Computed values

[AMSET (on r2SCAN's bands)] Ca₄MgAl₁₀C₁₀ in R3m: electron drift mobility in the photodiode = 156.5 cm2/V·s, hole mobility in the photodiode = 19.5 cm2/V·s
[HSE06] Si2OS3 in P-4n2: computed minimum direct band gap = 3.83 eV
[r²SCAN] RhBe₂ in I4/mmm: shear modulus G = 113 GPa, modulus of elasticity = 282 GPa
[r²SCAN] CaLa4N4 in I4/m: computed band gap = 0.00 eV
[r2SCAN+rVV10] Zn₂SnP₂Te in I4̄m2: formation enthalpy = -0.34 eV/atom
[HSE06+D3] Mg₃BiSb in R3m: volume per atom = 27.0 Å³/atom
[r²SCAN] MnCu5AgBe3 in P4mm (remark: the magnetic order is undecided): magnetic moment = 0.00 μB per atom
[r2SCAN+U] Nb11VO12 in I4/mmm: formation enthalpy = -2.27 eV/atom
[r²SCAN] Co₃PtH₂ in R3̄m: formation enthalpy = 0.05 eV/atom
[r²SCAN] CoNi₂Ga₂Ge in Ama2: smallest principal value of the phonon-limited resistivity tensor at 300 K = 5.19 uOhm cm
[r2SCAN+rVV10] monoclinic NaSbS2 in C2/c: computed band gap = 1.01 eV [observed: band gap = 1.73 eV (monoclinic, powder, 300 K, UV-Vis diffuse reflectance)]
[r²SCAN] KB₃Se₅ in P2₁2₁2: calculated density = 3.46 g/cm^3, decomposition energy ΔEd (compound minus competing phases) = 36 meV/atom, cohesive energy per atom = 4.00 eV/atom
[r2SCAN+rVV10] Rb₄BeP₂ in R3̄m: shear modulus G = 8 GPa, modulus of elasticity = 20 GPa
[r²SCAN] FeCo₂Be in Fm3̄m: maximum local magnetic moment = 2.74 Bohr magnetons, saturation magnetisation μ_0M_s = 1.48 T, abs((N_↑ − N_↓)/(N_↑ + N_↓)) at EF = 44 %, energy by which FM order is favored over the best competing order = 120 meV per magnetic atom
[r²SCAN] Zr₆TaSbO₁₇ in Ima2, (101) face (remark: may be polar): surface energy = 1.75 J m-2
[HSE06] Zr12O23 in P1: computed band gap = 2.06 eV
[r²SCAN] V₅WSi₂ in P4̄: calculated density = 7.55 g/cm^3, decomposition energy ΔEd (compound minus competing phases) = 124 meV/atom, cohesive energy per atom = 5.44 eV/atom, DOS at the Fermi level = 0.70 per eV per atom
[r²SCAN] Be₂NiSiSe₄ in I4̄: bulk modulus B = 79 GPa
[r²SCAN] Ag (metallic silver) in C222₁: formation enthalpy = 0.03 eV/atom
[Boltzmann equation in r2SCAN+rVV10] tetragonal TlInTe2 in I4/mcm, temperature: 300: mean κ_lat at T = 300 K obtained by solving the phonon Boltzmann equation with r2SCAN force constants = 0.54 W m-1 K-1, κ_lat along the lowest-conductivity axis (T = 300 K, BTE, r²SCAN) = 0.31 W m-1 K-1, ratio of maximum to minimum directional lattice thermal conductivity at 300 K from the Boltzmann transport equation with the r2SCAN functional = 3.21, mean fractional phonon linewidth at T = 300 K from r²SCAN Boltzmann transport calculations = 6.03 %, off-diagonal fraction κOD/κL at 300 K (BTE, r2SCAN) = 11.36 % [observed: thermal conductivity = 0.46 W/(m K) (303 K, lattice part)]
[r2SCAN+DMFT at 600 K with J = 0.95 eV and a fixed double counting] Mn2PdAl2B2 in Cmmm, j: 0.95, double counting: fixed, bands: r2scan, kelvin: 600: relative change in resistivity for a tenfold reduction in the assumed scattering rate = 16 %, DMFT-calculated S²/ρ in the PM phase at 600 K = 0.0 μW/(cm K²), κel (DMFT, PM phase, T = 600 K) = 10.6 W m-1 K-1
[r²SCAN] LuHfC₂ in R3̄m: calculated density = 11.70 g/cm^3, decomposition energy ΔEd (compound minus competing phases) = 109 meV/atom, cohesive energy per atom = 7.17 eV/atom, DOS at the Fermi level = 0.42 per eV per atom
[r²SCAN] OsB₄ (osmium tetraboride) in P4₂/nmc: calculated density = 9.77 g/cm^3, decomposition energy ΔEd (compound minus competing phases) = 96 meV/atom, cohesive energy per atom = 6.62 eV/atom
[HSE06] Mg₆ZrS₈ in P3̄m1: volume per atom = 18.8 Å³/atom
[Boltzmann equation in r2SCAN+rVV10] CuCdAlTe₃ in Cm: off-diagonal fraction κOD/κL at 300 K (BTE, r2SCAN) = 0.98 %, ratio of maximum to minimum directional lattice thermal conductivity at 300 K from the Boltzmann transport equation with the r2SCAN functional = 1.27, κ_lat along the lowest-conductivity axis (T = 300 K, BTE, r²SCAN) = 5.00 W m-1 K-1, mean fractional phonon linewidth at T = 300 K from r²SCAN Boltzmann transport calculations = 1.46 %, mean phonon thermal conductivity κph at 300 K calculated using r2SCAN with van der Waals corrections = 5.5 W m-1 K-1
[r²SCAN] BiGaO3 in R3c: dh = 27.6 pC/N, minimum principal converse piezoelectric coefficient d with the field along the polar axis = 5.5 pC/N, largest shear component of the piezoelectric tensor dij = 373.2 pC/N, maximum thickness-shear mode (TSM) coupling k² = 74.4 %
[r2SCAN+rVV10] Zr5SnTe2 in I4/mcm, (101) surface: surface energy = 1.27 J m-2
[r2SCAN+rVV10] Sc₂BiTe in Pbcm, (210) face: work function φ = 4.21 eV
[r²SCAN] AlTi₃Mo₂N₃ in P4/mmm: magnetic moment = 0.00 μB per atom
[Boltzmann equation in PET-OMat, on a structure that the potential relaxed and DFT didn't] Mg₄VO₅ in R3̄m, temperature: 300: mode-averaged relative phonon linewidth ⟨Γ/ω⟩ (MLFF + BTE, 300 K) = 0.96 %, κC/(κP + κC) at 300 K (phonon BTE, ML potential) = 3.22 %, proportion of heat-carrying phonon scattering due to 4-phonon interactions at 300 K (Peierls-Boltzmann equation, machine-learning force field) = 10.9 %, phonon mean free path at which the normalized cumulative κL reaches 0.5 (BTE with an MLFF, T = 300 K) = 16.9 nm
[r2SCAN with independent particles and HSE06's gap, at long wavelengths] CuSbTeSe in Cmc2₁: long-wavelength birefringence in the independent-particle approximation = 0.207, index of refraction n(λ → ∞) at the independent-particle level = 3.55
[r²SCAN] ScZrTc3Ru in P63mc, spin-orbit: if heavy: Allen–Dynes logarithmic average frequency = 17.2 meV, London magnetic penetration depth of the defect-free crystal (r2SCAN plus any SOC correction) = 61 nm, intrinsic coherence length ξ0 (r²SCAN, SOC-corrected where applicable) = 107 nm, relative width of the superconducting gap distribution on the Fermi surface in r2SCAN, with any spin-orbit coupling correction = 44 %, electron–phonon coupling constant times mean square phonon energy (r2SCAN, including any spin–orbit correction) = 233 meV²